Simulation summary

rhombohedral ScNbNi2Sn2 (space group R3m) by the study of doping limits (r2SCAN+rVV10, against HSE06's band edges) → n-type doping limit (E_CBM − EF) -0.29 eV, p-type doping limit above the VBM -0.05 eV
β-PbO (space group Pbcm) by rev-vdW-DF2 → cell volume per atom 19.9 Å³/atom; vs experiment: volume 19.22 Å³/atom (diffraction)
tetragonal BaICl (space group P4/nmm) by HSE06 → computed band-gap energy 4.59 eV
YAlO3 (space group P63cm) by r2SCAN → magnetic moment 0.00 Bohr magnetons per atom